1. wurtzite indium phosphide, biaxial ε_∥ = -2%, (112̄0) plane: HSE06@PBE calculated minimum direct energy gap 1.525 eV [lab value: InP (P63mc): band gap 1.42 eV (nanostructure, 300 K, photoluminescence)]
2. trigonal nickel antimonate (space group P3̄1m), lattice parameters set to NiAs₂O₆ values: PBEsol bulk modulus 310 GPa
3. cubic rhodium monotelluride (space group F4̄3m): WC+SOC electronic density of states near the Fermi level (within about 0.2 eV) 0.884 states/eV per atom, mean magnitude of the group velocity on the Fermi surface 6.483 10⁵ m/s
4. trigonal CSiO₄ (space group P3̄m1): SCAN (remark: doubtful) m_e* 0.45 m₀
5. rhombohedral Zn₂SSe (space group R3̄m), lattice parameters set to Sn₂SSe values: r2SCAN mean magnitude of the group velocity on the Fermi surface 2.953 10⁵ m/s
6. cadmium telluride, shear strain of +3% between the [110] and [001] directions: PBEsol (remark: without LO-TO splitting) maximum zone-center phonon frequency (no LO-TO splitting) 142 1/cm [lab value: unstrained CdTe (F-43m): highest zone-centre phonon 141 cm⁻¹ (Raman scattering)]
7. In7N5As2 (space group R3m): PBEsol enthalpy of formation 0.09 eV atom⁻¹
8. rhombohedral CuAl (space group R3̄m): r2SCAN theoretical density 5.644 g/cm³, average nearest-neighbor distance 2.585 Å, unit-cell edge length a 2.744 Å, length of lattice vector c 12.26 Å, mean bond length between the Cu site and its 6 nearest neighbours 2.585 Å [lab value: CuAl (body-centered orthorhombic): density 5.13 g/cm³]